## monoclinic TaMoS₄ [Pm, no. 6], 2D sheet, 2-layer-thick film
optB88-vdW results
work function: 6.23 eV

## rock-salt InN [Fm3̄m, no. 225], (001) surface plane, 7.0 Å thick
PBEsol results
work function: 4.32 eV

## B33 HfNi [Cmcm, no. 63], (001) surface plane, 8.1 Å thick
PBE results
work function: 4.02 eV

## orthorhombic TiNiGe [Pnma, no. 62], (100) surface plane, 6.2 Å thick
PBEsol results
work function: 2.96 eV

## YNbPd, (110) thin film, ~9 Å thick, outermost Pd replaced by Ag
PBEsol results
work function: 3.45 eV

## hcp Y, (101̄0) surface plane, 12.5 Å thick
LDA results
work function: 3.41 eV
measured: Y (P63/mmc): work function = 3.1 eV (photoelectric measurement)

## trigonal ordered W₀.₅Mo₀.₅N [P3m1, no. 156], (112̄0) surface plane, 4.4 Å thick
PBE results
work function: 3.66 eV

## Co2NiSi6 [I4/mmm], (100) surface, 5.6 Å film
PBEsol results
work function: 4.95 eV

## ZrNbCN [P4/mmm], (110) surface, 9.1 Å film
rSCAN results
work function: 2.99 eV

## monoclinic CuInF₄ [C2/m, no. 12], (100) surface plane, 13.7 Å thick
PBE+U+D3(BJ) results
work function: 5.78 eV

## orthorhombic ordered Hf₀.₅Ti₀.₅Si [Pmc2₁, no. 26], (010) surface plane, 5.1 Å thick
LDA results
work function: 4.08 eV

## hexagonal ordered Hf₀.₅Zr₀.₅ [P6̄m2, no. 187], (112̄0) surface plane, 6.3 Å thick
r²SCAN results
work function: 3.04 eV